{"formula": "LiV2O4", "sg": "C2/m", "xc": "r2SCAN", "ΔH_f [eV/atom]": -2.58}
{"formula": "KGeF5", "sg": "P63/mmc", "xc": "PBE", "ΔH_f [eV/atom]": -2.59}
{"formula": "KLaVO4", "sg": "P4/nmm", "case": "double counting: following, kelvin: 1200", "xc": "PBEsol+DMFT at 1200 K", "magnetic-ion PDOS normalized to the total DOS at the poorer DMFT gap edge (0 when the gap is absent or determined by a wide band) [%]": 0.0}
{"formula": "Rb2CuTaSe4", "sg": "Fddd", "xc": "PBE", "atomic volume [A^3/atom]": 32.7, "observed": "volume 31.01 Å³/atom (diffraction)"}
{"formula": "V3Fe", "sg": "Pm-3n", "case": "no spin", "xc": "r2SCAN", "ΔH_f [eV/atom]": -0.06}
{"formula": "Mg2Al2Te2S3", "sg": "C2", "xc": "r²SCAN+rVV10", "ΔH_f [eV/atom]": -1.11}
{"formula": "NbS", "sg": "P-6m2", "xc": "r2SCAN", "ΔH_f [eV/atom]": -1.07}
{"formula": "Cs2ZrMo3O12", "sg": "R32", "xc": "r2SCAN", "atomic volume [A^3/atom]": 16.2}
{"formula": "TiOsSi", "sg": "Pnma", "case": "no spin", "xc": "r2SCAN", "shear modulus G [GPa]": 106, "modulus of elasticity [GPa]": 275}
{"formula": "Ba3V2S8", "sg": "R-3m", "xc": "PBE", "ΔH_f [eV/atom]": -1.47}
{"formula": "MgIn", "sg": "P-6m2", "xc": "r2SCAN", "calculated energy band gap [eV]": 0.00}
{"formula": "U3Au4Ga4", "sg": "C2/m", "xc": "r2SCAN", "density [g/cm3]": 12.88, "formation energy with respect to competing phases [meV/atom]": 38, "energy of cohesion [eV/atom]": 4.18, "Fermi-level density of states [per eV per atom]": 0.63}
{"formula": "LuBiCl3F3", "sg": "P-6", "xc": "HSE06", "net magnetic moment μ [μB/atom]": 0.00}
{"formula": "TmCo2ScO6", "sg": "Pmc21", "xc": "PBE", "remark": "4f moments left out", "net magnetic moment μ [μB/atom]": 0.00}
{"formula": "Pb3ScAl3O6(PO4)2", "sg": "P321", "xc": "r²SCAN+rVV10", "atomic volume [A^3/atom]": 13.1}
{"formula": "BeP2O6", "sg": "C2", "xc": "r2SCAN", "atomic volume [A^3/atom]": 11.1, "observed": "BeP2O6 (P21/c): volume 11.51 Å³/atom (diffraction)"}